Simulation summary

formula & symmetry & case & method & remark & result & measured \\
\hline
RhCo2 & C2/m & - & GGA-PBEsol & - & ΔEf 0.08 eV per atom & - \\
cubic PbTiO3 & - & Pmmm initial structure & MACE-MPA-0 (machine-learned potential) & - & Voigt–Reuss–Hill shear modulus 89.14 GPa; Young's modulus E in the Hill approximation 228.8 GPa; energy relative to the P4mm phase 47.41 meV/atom; Poisson's ratio (Voigt–Reuss–Hill average) 0.283; longitudinal sound velocity vl (polycrystalline) 6.067 km/s; transverse wave speed cT in a polycrystalline solid 3.335 km/s & PbTiO3 (P4mm): Young's modulus 81 GPa (298 K); PbTiO3 (perovskite, P4mm): Poisson's ratio 0.2 (ceramic, approximate) \\
4H-SiC & - & biaxially strained by +2.4% in the (0001) plane & PBE0@PBE & - & computed minimum direct band gap 4.965 eV & unstrained SiC (cubic, F-43m): smallest direct gap 6.0 eV (300 K) \\
WSSe & R3m & - & GGA-PBE & - & computed minimum direct band gap 1.829 eV & WSSe (alloy, P63/mmc): optical gap 1.77 eV (1 layer, micro-photoluminescence peak) \\
NiCoPt6 & P4mm & - & SevenNet-l3i5 (machine-learned potential) & not the ground state & Debye temperature from elastic wave velocities 284.3 K & - \\
Au3Ag2 & P4/mmm & on the lattice of Li3Ag2 & GGA-PBEsol & - & average nearest-neighbour interatomic distance 2.730 Å; average distance from the Au site to its first coordination shell 2.908 Å & - \\
TaVC & P3m1 & - & PET-OMat-S (machine-learned potential) & - & elastic tensor component C44 70.74 GPa; Poisson's ratio (Voigt–Reuss–Hill average) 0.315; longitudinal sound velocity vl (polycrystalline) 5.653 km/s; transverse wave speed cT in a polycrystalline solid 2.939 km/s; Debye temperature from elastic wave velocities 422.0 K & - \\
PbS & Cmcm & at the lattice parameters of SnS & DFT-LDA & doubtful & computed minimum direct band gap 0.717 eV & unstrained PbS (rocksalt, Fm-3m): smallest direct gap 0.41 eV (300 K, direct) \\
Nb2O5 & Pmm2 & ε_biax = +1% in the (010) plane, all other strains zero & DFT-LDA & - & mh* (harmonic average over directions) 1.879 m_e & - \\
YLuO3 & P3m1 & +1% biaxial strain in the (11-20) plane & GGA-PBE & - & lattice parameter along the a axis 3.636 Å; lattice constant c 5.892 Å; mass density 7.751 g/cm³; average nearest-neighbour interatomic distance 2.247 Å; d_min(O–first shell) 2.153 Å; longest center-to-vertex distance in the O coordination polyhedron 2.623 Å & - \\
TiO & P42/mmc & at p = 10 GPa & r²SCAN & doubtful & electronic DOS in a window of about ±0.2 eV centered on the Fermi energy 0.470 states/eV per atom & - \\
In2NAs & R3m & biaxially strained by -1% in the (0001) plane & GGA-PBEsol & - & electronic DOS in a window of about ±0.2 eV centered on the Fermi energy 0.203 states/eV per atom; mean Fermi velocity ⟨vF⟩ 3.682 10⁵ m/s & - \\
ordered PbTe0.5S0.5 & P4/mmm & at p = 1 GPa & GGA-PBEsol & - & volume 29.3 Å³ per atom & - \\
PtNi & P-6m2 & - & EAM (force field) & - & volume 12.5 Å³ per atom & - \\
PbSe & - & two-dimensional structure, -1% in-plane biaxial strain & LAK & - & electron effective mass m* 0.14 m_e & - \\
TaSi2C3 & P3m1 & - & rev-vdW-DF2 & - & computed band gap Eg 0.00 eV & - \\
ZrS2 & P-3m1 & - & GW (G0W0@PBEsol) & - & computed minimum direct band gap 2.373 eV & - \\
RbNaCuBr4 & I-4m2 & - & PET-OMat-S (machine-learned potential) & - & volume 38.2 Å³ per atom & - \\
In2GaPSb2 & P3m1 & - & GGA-PBE & - & elastic tensor component C44 22.27 GPa; Poisson's ratio (Voigt–Reuss–Hill average) 0.270; empirically estimated Vickers hardness 3.685 GPa; longitudinal sound velocity vl (polycrystalline) 3.897 km/s; transverse wave speed cT in a polycrystalline solid 2.188 km/s; Debye temperature from elastic wave velocities 230.4 K & - \\
PtAs2 & Pa-3 & - & SevenNet-0 (machine-learned potential) & - & volume 18.5 Å³ per atom & volume 17.71 Å³/atom (diffraction) \\
PtFeCo3Ni3 & P4mm & - & DFT-LDA & - & magnetization M 1.24 μB per atom & - \\
B5P3As2 & R3m & - & GGA-PBEsol & without LO-TO splitting & ω_max(Γ) 793 cm-1 & - \\
K3Ca2VO6 & Fddd & - & PBE+U & - & computed band gap on the k-point mesh, which may exceed the true gap (0 if below 0.1 eV) 2.26 eV & - \\
t-Te & - & uniaxially strained by +1.2% along [0001] & rev-vdW-DF2 & without LO-TO splitting & ω_max(Γ) 120 cm-1 & unstrained Te (P3221): highest zone-centre phonon 141 cm⁻¹ (Raman at room temperature) \\
Ni & - & - & r²SCAN & - & electronic DOS in a window of about ±0.2 eV centered on the Fermi energy 1.286 states/eV per atom; mean Fermi velocity ⟨vF⟩ 3.424 10⁵ m/s; spin polarization around the Fermi energy -77.57 %; Voigt–Reuss–Hill shear modulus 106.8 GPa; Young's modulus E in the Hill approximation 276.9 GPa; elastic tensor component C11 315.5 GPa & shear modulus 76 GPa (electroformed), Young's modulus 205 GPa (fcc, polycrystal), C11 244 GPa (single crystal, 298 K) \\
TaWCrC & P-3m1 & uniaxially strained by +1.2% along [0001] & DFT-LDA & - & volume 12.6 Å³ per atom & - \\
delafossite CuInO2 & R-3m & +1% biaxial strain in the (10-10) plane & HSEsol & - & computed band gap Eg 1.55 eV & - \\
ZrWN2 & P-3m1 & - & SevenNet-l3i5 (machine-learned potential) & - & bulk modulus B 326 GPa & - \\
HT-clinoenstatite MgSiO3 & - & - & rigid-ion Morse (force field) & - & volume 11.0 Å³ per atom & MgSiO3 (Pbca): volume 10.41 Å³/atom (diffraction) \\
GeSi3 & R3m & at 0.5 GPa & GFN1-xTB (tight binding) & - & lowest optical phonon frequency at Γ (imaginary shown as negative) 78.11 cm-1 & - \\
YAlO3 & R-3c & - & r²SCAN & - & energy relative to the Pm-3m phase -94.19 meV/atom & - \\
SnZn3Se4 & P4/mmm & - & rev-vdW-DF2 & - & volume 21.7 Å³ per atom & - \\